Computed values

Crystal  Symmetry  System  Functional  Remark  top zone-centre optical mode [cm-1]  measured
BaCu₃B₂  P6/mmm  -  PBEsol  without LO-TO splitting  444  -
CaPbSe₂  P4/mmm  -  PBEsol  without LO-TO splitting  161  -
Na₂HfCl₄Br₂  I4/m  -  r2SCAN+D3(BJ)-ATM  without LO-TO splitting  311  -
ScY₂Ga₂N₅  R3m  on the lattice of ScIn2Ga2N5  r²SCAN  without LO-TO splitting  755  -
TiCu2Ni2  I4/mmm  on the lattice of TiCu2Al2  r²SCAN  without LO-TO splitting  202  -
HfZr₄Se₁₀  P-3m1  +1% uniaxial strain along [11-20]  rVV10  without LO-TO splitting  245  -
Al₂PAs  P3m1  +2.4% biaxial strain in the (0001) plane, other dimensions held  PET-OMAD-S (machine-learned potential)  without LO-TO splitting  389  -
CaLaPd₂As₂  P-3m1  -  vdW-DF-cx  without LO-TO splitting  230  -
BC8 silicon  -  -1.5% uniaxial strain along [001]  MACE-MPA-0 (machine-learned potential)  without LO-TO splitting  314  unstrained Si (diamond cubic, Fd-3m): highest zone-centre phonon 520 cm⁻¹ (single crystal, micro-Raman)
Zn₃SeTe₂  P-4m2  -  r²SCAN  without LO-TO splitting  218  -
Au₂CuAl₃  P-3m1  -  PBEsol  without LO-TO splitting  270  -
SnB₂O₃Br₂  P31m  -  vdW-DF2  without LO-TO splitting  1032  -
HfZrS₃Te  P3m1  +0.75% biaxial strain in the (0001) plane  r2SCAN+D3(BJ)  without LO-TO splitting  327  -
Rb₄SnP₂  R-3m  -  SevenNet-0 (machine-learned potential)  without LO-TO splitting  340  -
MoRu  P-6m2  -  HSE06  without LO-TO splitting  142  -
OsGaTl  I4mm  -  PET-OMat-S (machine-learned potential)  without LO-TO splitting  206  -